Computed values

ordered Si1.5Ge0.5C (P3m1, #156), at 15 GPa by PBEsol -> calculated Eg 0.00 eV
HfV2C2Si (P3m1, #156) by PBE -> mean atomic volume 12.1 Å³/atom
Ti12In2TlSn (P-6m2, #187) by rev-vdW-DF2 (remark: doubtful: the average over energy may be far from the value at the Fermi level itself, and can even change the other way) -> DOS near EF (about ±0.4 eV) 1.211 states/eV per atom
Ba6GeN2Te (P-6m2), -1% biaxial strain in the (0001) plane by PBE -> elastic strain energy 1.437 meV/atom, avg. in-plane stress (+ = tension) -0.656 GPa
ordered Al1.5Ga0.5O3 (R-3, #148), -1% biaxial strain parallel to (0001) by PBEsol -> calculated Eg 4.98 eV; vs experimental value: Al1.5Ga0.5O3 (alloy, R-3c): band gap 7.88 eV (film, XPS energy-loss onset)
Sr2SnNbO6 (P4/mmm, #123) by SevenNet-0 (machine-learned potential) -> compression modulus 140 GPa
HgMn2O4 (C2/c, #15) by WC -> calculated Eg 0.38 eV
Ruddlesden–Popper Li2SrTa2O7 (I4/mmm, #139) by r2SCAN -> electron effective mass m* 0.45 m_0
CaC2-type BaO2, under uniaxial strain of +2% in the [100] direction by LDA (VWN) -> electron effective mass m* 0.56 m_0
MgZn2O3 (P3m1, #156) by WC (remark: doubtful) -> reciprocal of the direction-averaged inverse hole effective mass 0.616 m_0
Ti2HfCN2 (Immm, #71) by PET-OMat-S (machine-learned potential) -> lowest optical-branch frequency at the BZ center (negative for an imaginary mode) 176.2 cm^-1
HfZrTi2O8 (C222, #21), +1% biaxial strain parallel to (100) by PBE (remark: doubtful) -> reciprocal of the direction-averaged inverse hole effective mass 2.967 m_0